{"compound": "CsCd4Bi3", "space_group": "P4/mmm", "method": "PET-MAD-S 1.6 (machine-learned potential)", "bulk modulus [GPa]": 21}
{"compound": "ZnCoHf", "space_group": "Cmcm", "system": "+1.5% [100] uniaxial strain", "method": "DFT (r2SCAN)", "longest distance from Zn to its first shell of neighbours [Å]": 2.526, "mean transverse strain [%]": -0.511}
{"compound": "Al2RuW", "space_group": "I4/mmm", "method": "SOGGA", "density of states within about 0.2 eV of the Fermi level [states/eV per atom]": 0.707, "mean Fermi velocity [10⁵ m/s]": 5.282}
{"compound": "RbScTeSe", "space_group": "P1", "method": "DFT-PBEsol", "longitudinal speed of sound in a polycrystal [km/s]": 3.725, "transverse speed of sound in a polycrystal [km/s]": 2.151, "elastic Debye temperature [K]": 229.4}
{"compound": "AlCuNiSc", "space_group": "F-43m", "method": "DFT-PBEsol", "lowest optical phonon at the zone centre (negative if imaginary) [cm⁻¹]": 109.9}
{"compound": "L10 FeCo", "space_group": "P4/mmm", "method": "MEAM (force field)", "volume [Å³ per atom]": 11.6, "observed": "FeCo (Pm-3m): volume = 11.66 Å³/atom (diffraction)"}
{"compound": "KPN2", "space_group": "Fd-3m", "method": "DFT (r2SCAN)", "remark": "without LO-TO splitting", "top optical phonon [cm⁻¹]": 1335}
{"compound": "SnBa2O4", "space_group": "P21/m", "system": "under 4 GPa pressure", "method": "DFT (r2SCAN)", "lattice constant a [Å]": 6.111, "lattice constant b [Å]": 6.107, "lattice constant c [Å]": 7.482, "density [g/cm³]": 5.856, "mean distance to the nearest neighbour [Å]": 2.122, "mean distance from the Ba site to its 6 nearest neighbours [Å]": 2.755, "observed": "SnBa2O4 (I4/mmm): density = 6.4 g/cm³ (nanostructure, experimental, nanocrystalline powder, hydrostatic in toluene)"}
{"compound": "Ba3Se2Te", "space_group": "P-3m1", "method": "hybrid DFT (HSE06)", "computed smallest direct gap [eV]": 2.686}
{"compound": "InGeGaTe3", "space_group": "P3m1", "method": "DFT (r2SCAN)", "lattice constant a [Å]": 4.290, "lattice constant c [Å]": 10.41, "density [g/cm³]": 6.404, "mean distance to the nearest neighbour [Å]": 2.988}
{"compound": "Zn4HgSeTe4", "space_group": "R3m", "method": "HISS+SOC", "computed band gap [eV]": 0.75}
{"compound": "Sc2HfCu", "space_group": "P4/mmm", "system": "-1% uniaxial strain along [001]", "method": "MACE-MPA-0 (machine-learned potential)", "energy relative to the unstrained cell [meV/atom]": 0.479, "uniaxial stress, positive in tension [GPa]": -0.823}
{"compound": "Ir5Ni", "space_group": "P-6m2", "method": "DFT-PBEsol", "density of states within about 0.2 eV of the Fermi level [states/eV per atom]": 1.250, "shear modulus (Hill average) [GPa]": 148.5, "Young's modulus (Hill average) [GPa]": 391.1, "elastic constant C11 [GPa]": 621.8, "elastic constant C12 [GPa]": 219.6, "elastic constant C13 [GPa]": 227.5}
{"compound": "Sn3PbCl4I4", "space_group": "P1", "method": "DFT (LDA)", "energy of mixing from PbClI and SnClI in the C2/m structure [meV/atom]": 0.144}
{"compound": "Ti2Hf2C", "space_group": "P-3m1", "system": "cell parameters taken from Hf2Ti2O", "method": "MACE-MPA-0 (machine-learned potential)", "remark": "without LO-TO splitting", "top optical phonon [cm⁻¹]": 486}
{"compound": "TeS", "space_group": "P1", "method": "DFT (r2SCAN)", "remark": "doubtful: it relaxed to a cell whose proportions differ from the given one's by over 8%", "volume [Å³ per atom]": 30.9}